First-principles data

When monoclinic Mn$_{3}$FeB$_{4}$ (Pm, monoclinic) is calculated with AM05, the magnetization M is 0.9 μ_B/atom. We ran DFT (r2SCAN) on tetragonal ZrTiAs (I4/mmm, tetragonal) and found that its electronic DOS in a window of about ±0.2 eV centered on the Fermi energy is 0.495 states/eV per atom. We ran PET-OMat-S (machine-learned potential) on tetragonal NbIrCo$_{2}$ (P4/mmm, tetragonal) (-1.6% biaxial strain in the (110) plane) and found that its volume per atom is 13 Å³ per atom. We ran DFT (r2SCAN) on L21 MnCo$_{2}$Ge (at 7.5 GPa) (remark: without LO-TO splitting) and found that its maximum zone-center phonon frequency (no LO-TO splitting) is 300 cm^-1. When Cu2Al2SeTe3 (C2) is calculated with hybrid DFT (HSE06), the volume per atom is 26 Å³ per atom. We ran hybrid DFT (HSE06) on tetragonal Ta$_{2}$MoNi (P4/mmm, tetragonal) and found that its C13 is 137.1 GPa, its C33 is 383.1 GPa, its C44 is 50.33 GPa, its Voigt-Reuss-Hill Poisson ratio ν$_{VRH}$ is 0.362, its longitudinal sound velocity v$_{l}$ (polycrystalline) is 4.820 km/s and its v$_{t}$ (polycrystal) is 2.243 km/s. We ran DD-PBE0 on MgZnSSe (Cc) and found that its computed E$_{g}$ is 3.7 eV. When orthorhombic Mg$_{3}$SSe$_{2}$ (Immm, orthorhombic) (-1% biaxial strain in the (001) plane) is calculated with DFT (r2SCAN), the volume per atom is 19 Å³ per atom. We ran DFT-PBEsol on Ca2Rh2Zn (Immm) (remark: without LO-TO splitting) and found that its maximum zone-center phonon frequency (no LO-TO splitting) is 238 cm^-1. Measurements on SrZnO2 (Pnma) find a band gap of 3.95 eV (nanostructure, optical absorption edge). When SrZnO2 (R-3m) (+1% biaxial strain in the (10-10) plane) is calculated with DD-RSH-CAM+SOC, the computed E$_{g}$ is 5.5 eV. When MnGaSn (I4mm) (+1% biaxial strain in the (001) plane) is calculated with LAK, the electronic DOS in a window of about ±0.4 eV centered on the Fermi energy is 0.486 states/eV per atom and the maximum local spin moment is 3.888 μB. When tetragonal MgZn$_{2}$S$_{3}$ (P$\bar{4}$m2, tetragonal) is calculated with DFT (r2SCAN) (remark: without LO-TO splitting), the maximum zone-center phonon frequency (no LO-TO splitting) is 413 cm^-1. When MgCdB4C4 (P2/m) is calculated with hybrid DFT (HSE06) (remark: doubtful: it includes the strain energy of another functional's geometry), the enthalpy of mixing ΔH$_{mix}$ from the Pnnm end members MgB$_{2}$C$_{2}$ and CdB$_{2}$C$_{2}$ is 6.690 meV/atom. We ran DFT-PBEsol on hexagonal TaTi$_{2}$N$_{3}$ (P6$_{3}$mc, hexagonal) and found that its electronic DOS in a window of about ±0.4 eV centered on the Fermi energy is 0.614 states/eV per atom, its shear modulus (VRH average) is 42.97 GPa, its Young's modulus E in the Hill approximation is 121.2 GPa, its C11 is 295.0 GPa, its C12 is 180.5 GPa and its C13 is 186.2 GPa. We ran hybrid DFT (HSE06) on tetragonal Ba$_{2}$AuAlO$_{4}$ (P4/mmm, tetragonal) and found that its computed smallest valence-to-conduction band gap at the same k-point is 3.176 eV and its median photon energy hν for optical transitions is 9.050 eV. When hexagonal Ti$_{4}$MgC$_{2}$P (P$\bar{6}$m2, hexagonal) is calculated with hybrid DFT (HSE06), the computed E$_{g}$ is 0.0 eV.